{"compound": "Co4Pt5In", "space_group": "#123", "method": "HSE06 hybrid DFT", "remark": "doubtful: it includes the strain energy of another functional's geometry", "heat of formation [eV/atom]": -0.44}
{"compound": "Nb8Au", "space_group": "#139", "method": "OFR2", "theoretical band gap E_g [eV]": 0.00}
{"compound": "LiTaO2", "space_group": "#187", "method": "WC", "remark": "doubtful: it includes the strain energy of another functional's geometry", "total-energy difference E − E(ordered P63/mmc) [meV atom⁻¹]": 616.9}
{"compound": "NaAlSi", "space_group": "#129", "system": "+2% isotropic strain within the (001) plane", "method": "DFT (PBEsol)", "out-of-plane strain ε_⊥ for the (001) orientation [%]": -1.186}
{"compound": "magnesium germanide", "space_group": "#62", "method": "DFT-LDA", "density of electronic states g(E) within roughly 0.4 eV on either side of the Fermi level [states/eV per atom]": 0.203, "ΔE (vs. Fm-3m phase) [meV atom⁻¹]": 46.53}
{"compound": "Mo2CrMn3", "space_group": "#166", "method": "DFT (PBEsol)", "volume per atom [Å^3/atom]": 12.2}
{"compound": "TiNiZn5", "space_group": "P4/mmm", "method": "MS1", "density of electronic states g(E) within roughly 0.2 eV on either side of the Fermi level [states/eV per atom]": 0.440}
{"compound": "carbon dioxide", "space_group": "#136", "system": "pressurized to 1 GPa", "method": "DFT-LDA", "remark": "without LO-TO splitting", "highest-frequency Γ mode without LO–TO splitting [cm-1]": 2390, "experimental value": "CO2 (alpha-CO2 (cubic), Pa-3): highest zone-centre phonon = 2344 cm⁻¹ (film, 65 K, infrared transmission spectroscopy)"}
{"compound": "CsKNH5", "space_group": "Cm", "method": "r2SCAN meta-GGA", "remark": "doubtful", "harmonic mean of the directional hole effective masses [mₑ]": 7.259}
{"compound": "Fe5Sn2Si", "space_group": "#65", "method": "r2SCAN meta-GGA", "remark": "not the ground state", "net magnetization [μB/atom]": 0.80}
{"compound": "lithium hexafluorostannate", "space_group": "#146", "method": "PET-MAD-S 1.6 (machine-learned potential)", "volume per atom [Å^3/atom]": 11.7}
{"compound": "WTiO4", "space_group": "#109", "method": "r2SCAN meta-GGA", "remark": "doubtful: the average over energy may be far from the value at the Fermi level itself, and can even change the other way", "density of electronic states g(E) within roughly 0.4 eV on either side of the Fermi level [states/eV per atom]": 0.517}
{"compound": "Ca2MgRh2", "space_group": "#71", "method": "DFT (PBEsol)", "theoretical band gap E_g [eV]": 0.00}
{"compound": "Mn2CoAl", "space_group": "#216", "method": "N12", "remark": "doubtful", "heat of formation [eV/atom]": -0.33}
{"compound": "W6PtRh", "space_group": "#123", "system": "pressurized to 1.5 GPa", "method": "MACE-MPA-0 (machine-learned potential)", "volume per atom [Å^3/atom]": 15.5}
{"compound": "Zr4SiC5", "space_group": "#160", "method": "DFT-LDA", "density of electronic states g(E) within roughly 0.2 eV on either side of the Fermi level [states/eV per atom]": 0.552}
{"compound": "MgSnO3", "space_group": "P4mm", "system": "on the lattice of MgTiO3", "method": "GW (G0W0@PBE)", "theoretical min. direct gap [eV]": 3.337}
{"compound": "NaGeBiTe3", "space_group": "P3m1", "system": "+1% uniaxial strain along [0001]", "method": "HSE06 hybrid DFT", "theoretical min. direct gap [eV]": 1.573, "harmonic mean of the directional hole effective masses [mₑ]": 0.434, "total energy per atom referenced to zero strain [meV atom⁻¹]": 0.336, "uniaxial stress σ (positive in tension) [GPa]": 0.375}
{"compound": "MnPt4Cu3", "space_group": "#47", "method": "DFT (PBEsol)", "density of electronic states g(E) within roughly 0.2 eV on either side of the Fermi level [states/eV per atom]": 0.686, "spin polarisation in the vicinity of the Fermi level [%]": 33.92, "G_VRH [GPa]": 79.70, "Young's modulus E in the Hill approximation [GPa]": 213.4, "largest atomic spin magnetic moment [Bohr magnetons]": 3.557, "Hill-averaged Poisson ratio": 0.339}
{"compound": "hexagonal tungsten carbide", "method": "r2SCAN meta-GGA", "density of electronic states g(E) within roughly 0.2 eV on either side of the Fermi level [states/eV per atom]": 0.131}
{"compound": "CaCdO2", "space_group": "#123", "method": "DFT (PBEsol)", "heat of formation [eV/atom]": -2.09}
{"compound": "P2SSe2", "space_group": "#12", "system": "pressurized to 0.5 GPa", "method": "mTASK", "theoretical band gap E_g [eV]": 0.67}
{"compound": "Rh6Pt", "space_group": "#12", "method": "MACE-MPA-0 (machine-learned potential)", "G_VRH [GPa]": 137.3, "Young's modulus E in the Hill approximation [GPa]": 354.7, "Hill-averaged Poisson ratio": 0.292, "longitudinal wave speed c_L in a polycrystal [km/s]": 5.892, "polycrystalline transverse sound velocity [km/s]": 3.193, "Debye characteristic temperature from elastic data [K]": 436.9}
{"compound": "Pd6MnNiS8", "space_group": "#10", "system": "+1% axial strain along [100] at fixed cross-section", "method": "r2SCAN meta-GGA", "net magnetization [μB/atom]": 0.25}